DFT results

Compound; Symmetry; Theory; Result; experiment
monoclinic Dy2O3; C2/m, no. 12; r2SCAN, with faces that a learned potential relaxed and DFT didn't; energy of formation of a 5 nm nanocrystal based on surface slabs optimised with an ML potential instead of DFT -3.749 eV/atom; -
H2NaPd2; I4/mmm, no. 139; r²SCAN; "crystallographic density Dx 5.75 g cm⁻³; E_hull (compound itself excluded from the hull) 53 meV per atom; cohesive energy per atom 2.99 eV/atom; N(EF) 0.17 per eV per atom"; -
zinc-blende InP (110) surface; -; r2SCAN+rVV10; "ionization potential (semilocal DFT) 5.36 eV; E_vac − E_CBM (semilocal DFT) 4.14 eV"; ionisation energy = 5.69 eV ((110) face, photoelectric threshold), electron affinity = 4.4 eV ((110) face, derived from the photoelectric threshold)
RhSn4; I41/acd; r²SCAN; "crystallographic density Dx 8.24 g cm⁻³; E_hull (compound itself excluded from the hull) 35 meV per atom; cohesive energy per atom 3.86 eV/atom; N(EF) 0.35 per eV per atom"; -
GeSr2; Pnma, no. 62; HSE06+D3; ΔHf -0.67 eV/atom; -
ordered AlSb0.5P0.5 (102) surface; I-42d, no. 122; r2SCAN+rVV10; surface energy per unit area 0.91 J m⁻²; -
C5Hf6O; C2/m, no. 12; r²SCAN; "elongation of the equilibrium morphology 1; equilibrium crystal shape (ECS) flatness 1.001; average surface energy γ_avg of the Wulff particle 1.80 J m⁻²; E_f of a 5 nm nanoparticle -1.214 eV/atom; sphericity Ψ of the equilibrium particle shape 0.81"; -
Ba5Sn3; I4/mcm, no. 140; r²SCAN; mean atomic volume 44.2 A^3/atom; volume = 42.66 Å³/atom (diffraction)
BiKP2S6; P21, no. 4; r2SCAN, averaged at 300 K, over all directions; average hole effective mass 1.98 m_0; -
Hg3Y5; P63/mcm, no. 193; r2SCAN+rVV10; ΔHf -0.45 eV/atom; -
AgSc2Zn16 (0001) surface; R3m, no. 160; r²SCAN; surface energy per unit area 1.11 J m⁻²; -
B2CrFe3; Fmm2, no. 42; r²SCAN; mean atomic volume 9.2 A^3/atom; -
KPt5 (20-21) surface; P6/mmm, no. 191; r²SCAN; work function 4.33 eV; -
IrSeSn; P21, no. 4; r²SCAN; mean atomic volume 20.4 A^3/atom; -
Ca3Cu12O48PdSn16; Fmm2, no. 42; HSE06; computed bandgap 2.77 eV; -
ilmenite-type AsLiO3; -; HSE06; "computed smallest direct gap 6.23 eV; computed Eg (with SOC) 6.01 eV; crystallographic density Dx 4.53 g cm⁻³; E_hull (compound itself excluded from the hull) -23 meV per atom"; AsLiO3 (C2/c): density = 3.66 g/cm³ (single crystal, pycnometry)
AlGeTe3; P-31m, no. 162; derived from a search for surface states (r2SCAN); surface-to-bulk band gap ratio (semilocal DFT) 100 %; -
KLiO7S2; P-1, no. 2; G₀W₀@r2SCAN; offset of the lowest direct bandgap above the fundamental bandgap in one-shot GW before excitonic corrections 0.00 eV; -
Sc5Te2; Cmcm; PBEsol; "shear modulus G 29 GPa; E 76 GPa"; -
B11 CuTi (001) surface; -; r²SCAN; adsorption energy E_ads of Cl at the r2SCAN level -1.822 eV; -
N6Nb5; P63/mcm, no. 193; r²SCAN; incompressibility 288 GPa; -
Ge7Os3 (110) surface; Im-3m, no. 229; r²SCAN; work function 4.61 eV; -
GdLaO2; R-3m, no. 166; HSE06; computed bandgap 0.00 eV; -
GaGeSe3; P-31m; r2SCAN+rVV10; mean atomic volume 23.8 A^3/atom; -
CGaZr3; Cmcm, no. 63; r²SCAN; adsorption energy E_ads of N at the r2SCAN level -3.19 eV; -
Al2PdSr2; C2/c, no. 15; r²SCAN; mean atomic volume 27.1 A^3/atom; -
Al2CaO4; Fd-3m, no. 227; r2SCAN+rVV10; ΔHf -3.23 eV/atom; Al2CaO4 (P21/c): formation enthalpy = -2327 kJ/mol (298 K)
CuRhS4Sn; Imma, no. 74; HSE06; "valence band complexity factor Nv*K* from HSE06 2.6; HSE06 hole effective mass along the lightest direction 0.55 m_0; HSE06 hole effective mass along the heaviest direction 2.15 m_0; HSE06 minimum direct VB1–VB2 splitting near the VBM 0.04 eV; assured hole Fermi surface complexity factor (HSE06) 2.0; assured hole DOS mass mdh calculated with the HSE06 hybrid functional 1.77 m_0"; -
F2NP; Cmc21, no. 36; r2SCAN+rVV10; total magnetic moment per atom 0.00 Bohr magnetons per atom; -
CoO3Ti; R-3, no. 148; r2SCAN+U; ΔHf -2.51 eV/atom; formation enthalpy = -291.5 kcal/mol, or -2.528 eV/atom (298 K)
melilite-type O7Si2Sr2Zn; -; DD-r2SCANH with spin-orbit coupling; computed bandgap 7.81 eV; -
AlC2Ta2Zr; P63/mmc, no. 194; r²SCAN; computed bandgap 0.00 eV; -